DFT results

With HSE06 hybrid DFT, we obtain for NaBiHf2O6 (P4/mmm) a calculated band gap of 3.37 eV. Calculations on In4GaAlN6 (P3m1, #156) (+2% uniaxial strain along [11-20], other dimensions held) with DFT-LDA yield a mean distance to the nearest neighbour of 2.025 Å, a shortest distance from Al to its first shell of neighbours of 1.866 Å and a longest distance from Al to its first shell of neighbours of 2.040 Å. Calculations on Pt2PdNiSi4 (Pm, #6) (+0.75% biaxial strain in the (001) plane) with MACE-MPA-0 (machine-learned potential) yield a volume of 14.4 Å³/atom. With DFT (PBE), we obtain for Ag2CO3 (C2/m, #12) (on the lattice of Na2CO3) a lowest optical phonon at the zone centre (negative if imaginary) of -195.6 cm⁻¹. Calculations on sphalerite (ZnS) with PET-OMAD-S+D3(BJ) (machine-learned potential) yield a volume of 18.7 Å³/atom. Experimentally, ZnS (F-43m) has a volume of 19.09 Å³/atom (diffraction). Calculations on L12-ordered NiPt3 (-2.4% biaxial strain in the (110) plane) with PBE+rVV10L yield a magnetic moment of 0.00 μB/atom. Calculations on Sn2CGe (Cm, #8) with DFT (PBE) yield a formation energy of 0.58 eV/atom. Calculations on ordered TiPtGe0.5Si0.5 (Pmn2_1, #31) (-0.5% uniaxial strain along [010]) with r2SCAN meta-GGA yield a longest distance from Ti to its first shell of neighbours of 3.395 Å and a mean transverse strain of 0.149 %.